Calculations on breithauptite (NiSb) (P6<sub>3</sub>/mmc) (+3% strain applied along the [0001] axis) with r2SCAN (remark: without LO-TO splitting) yield a highest phonon wavenumber at q = 0 (without LO–TO splitting) of 226 cm⁻¹. With LDA, we obtain for RuO<sub>2</sub> (P4<sub>2</sub>/mnm) (remark: without LO-TO splitting) a highest phonon wavenumber at q = 0 (without LO–TO splitting) of 755 cm⁻¹. In the lab, it shows a highest zone-centre phonon of 716 cm⁻¹ (rutile, single crystal, B2g, highest of Raman-active modes only, Raman scattering). With PBEsol, we obtain for AlScYN<sub>3</sub> (P3m1) (remark: without LO-TO splitting) a highest phonon wavenumber at q = 0 (without LO–TO splitting) of 660 cm⁻¹. With PBEsol, we obtain for BiAu<sub>2</sub> (Fd-3m) (under 4 GPa pressure) (remark: without LO-TO splitting) a highest phonon wavenumber at q = 0 (without LO–TO splitting) of 203 cm⁻¹. Calculations on vacancy-ordered double perovskite SnRb<sub>2</sub>Cl<sub>6</sub> (Fm-3m) (under 1 GPa pressure) with PBEsol (remark: without LO-TO splitting) yield a highest phonon wavenumber at q = 0 (without LO–TO splitting) of 310 cm⁻¹. Experimentally, SnRb2Cl6 (Fm-3m) at ambient pressure has a highest zone-centre phonon of 318.2 cm⁻¹ (single crystal, 295 K, Raman). Calculations on rutile SnO<sub>2</sub> ((001) plane strained biaxially by -2%) with MACE-MPA-0+D3(BJ) (machine-learned potential) (remark: without LO-TO splitting) yield a highest phonon wavenumber at q = 0 (without LO–TO splitting) of 764 cm⁻¹. As measured, unstrained SnO2 (rutile, P42/mnm) has a highest zone-centre phonon of 776 cm⁻¹ (B2g Raman). With PET-OMAD-S (machine-learned potential), we obtain for B<sub>2</sub>NP (P3m1) (remark: without LO-TO splitting) a highest phonon wavenumber at q = 0 (without LO–TO splitting) of 963 cm⁻¹. With PBEsol, we obtain for InLaGe (P6<sub>3</sub>/mmc) (remark: without LO-TO splitting) a highest phonon wavenumber at q = 0 (without LO–TO splitting) of 217 cm⁻¹. With AM05, we obtain for TiWTaAl (F-43m) (remark: without LO-TO splitting) a highest phonon wavenumber at q = 0 (without LO–TO splitting) of 326 cm⁻¹. Calculations on TiTa<sub>3</sub>C<sub>4</sub> (P4/mmm) with PBEsol (remark: without LO-TO splitting) yield a highest phonon wavenumber at q = 0 (without LO–TO splitting) of 696 cm⁻¹. With PET-OMAD-S (machine-learned potential), we obtain for akimotoite (MgSiO3) (R-3) (at 3 GPa) (remark: without LO-TO splitting) a highest phonon wavenumber at q = 0 (without LO–TO splitting) of 789 cm⁻¹. Measurements on MgSiO3 (R-3) at ambient pressure find a highest zone-centre phonon of 802 cm⁻¹ (powder, 293 K, Raman spectroscopy). With PBEsol, we obtain for 3R-AlCuO<sub>2</sub> ((0001) plane strained biaxially by -2%) (remark: without LO-TO splitting) a highest phonon wavenumber at q = 0 (without LO–TO splitting) of 766 cm⁻¹. Experiment gives unstrained AlCuO2 (rhombohedral delafossite, R-3m) a highest zone-centre phonon of 767.2 cm⁻¹ (Raman spectroscopy). Calculations on CrB-type NiB ((001) plane strained biaxially by +3%) with PBEsol (remark: without LO-TO splitting) yield a highest phonon wavenumber at q = 0 (without LO–TO splitting) of 798 cm⁻¹. Calculations on reidite (ZrSiO4) (I41/a) with PET-OMAD-S (machine-learned potential) (remark: without LO-TO splitting) yield a highest phonon wavenumber at q = 0 (without LO–TO splitting) of 867 cm⁻¹. As measured, it has a highest zone-centre phonon of 887 cm⁻¹ (298 K, Raman). With PBE, we obtain for KF (Fm-3m) (under 5 GPa pressure) (remark: without LO-TO splitting) a highest phonon wavenumber at q = 0 (without LO–TO splitting) of 227 cm⁻¹. Measurements on KF (Fm-3m) at ambient pressure find a highest zone-centre phonon of 185.8 cm⁻¹. Calculations on B2 YRh with PBEsol (remark: without LO-TO splitting) yield a highest phonon wavenumber at q = 0 (without LO–TO splitting) of 146 cm⁻¹. Calculations on In<sub>2</sub>ScAlN<sub>4</sub> (R-3m) with PBEsol (remark: without LO-TO splitting) yield a highest phonon wavenumber at q = 0 (without LO–TO splitting) of 633 cm⁻¹. With PBEsol, we obtain for InScN<sub>2</sub> (R-3m) (remark: without LO-TO splitting) a highest phonon wavenumber at q = 0 (without LO–TO splitting) of 609 cm⁻¹. Calculations on AlB2-type ZrB<sub>2</sub> with PET-OMAD-S (machine-learned potential) (remark: without LO-TO splitting) yield a highest phonon wavenumber at q = 0 (without LO–TO splitting) of 740 cm⁻¹. Calculations on InB<sub>2</sub>N<sub>3</sub> (P3m1) with PET-OMAD-S (machine-learned potential) (remark: without LO-TO splitting) yield a highest phonon wavenumber at q = 0 (without LO–TO splitting) of 1193 cm⁻¹. With PBEsol, we obtain for cubic ZrOS (remark: without LO-TO splitting) a highest phonon wavenumber at q = 0 (without LO–TO splitting) of 584 cm⁻¹. With PET-OMAD-S (machine-learned potential), we obtain for rock-salt ScN (Fm-3m) (at 3 GPa) (remark: without LO-TO splitting) a highest phonon wavenumber at q = 0 (without LO–TO splitting) of 350 cm⁻¹. As measured, ScN (Fm-3m) has a highest zone-centre phonon of 340.7 cm⁻¹ (film, spectroscopic ellipsometry). With PET-OMAD-S (machine-learned potential), we obtain for antiperovskite SnSc<sub>3</sub>C (remark: without LO-TO splitting) a highest phonon wavenumber at q = 0 (without LO–TO splitting) of 506 cm⁻¹. With PBE, we obtain for hcp Re (P63/mmc) (at 2 GPa) (remark: without LO-TO splitting) a highest phonon wavenumber at q = 0 (without LO–TO splitting) of 113 cm⁻¹. With r2SCAN, we obtain for TaHfN<sub>2</sub> (P-6m2) (remark: without LO-TO splitting) a highest phonon wavenumber at q = 0 (without LO–TO splitting) of 657 cm⁻¹. Calculations on NbHfC<sub>2</sub> (P-3m1) with MACE-MPA-0 (machine-learned potential) (remark: without LO-TO splitting) yield a highest phonon wavenumber at q = 0 (without LO–TO splitting) of 554 cm⁻¹. With PBEsol, we obtain for half-Heusler BiNiY (remark: without LO-TO splitting) a highest phonon wavenumber at q = 0 (without LO–TO splitting) of 186 cm⁻¹. Calculations on antifluorite Li<sub>2</sub>S (under 5 GPa pressure) with PBEsol (remark: without LO-TO splitting) yield a highest phonon wavenumber at q = 0 (without LO–TO splitting) of 435 cm⁻¹. As measured, Li2S (Fm-3m) at ambient pressure has a highest zone-centre phonon of 373 cm⁻¹ (powder, Raman spectroscopy). With PBEsol, we obtain for beta-NaN<sub>3</sub> (under 2.5 GPa pressure) (remark: without LO-TO splitting) a highest phonon wavenumber at q = 0 (without LO–TO splitting) of 2287 cm⁻¹. With PBEsol, we obtain for β-Li<sub>3</sub>Sb (remark: without LO-TO splitting) a highest phonon wavenumber at q = 0 (without LO–TO splitting) of 344 cm⁻¹. With PBEsol, we obtain for fluorite-type PtGa2 (Fm-3m) (remark: without LO-TO splitting) a highest phonon wavenumber at q = 0 (without LO–TO splitting) of 171 cm⁻¹. Calculations on RuMo<sub>2</sub>W (Fm-3m) with PBEsol (remark: without LO-TO splitting) yield a highest phonon wavenumber at q = 0 (without LO–TO splitting) of 180 cm⁻¹.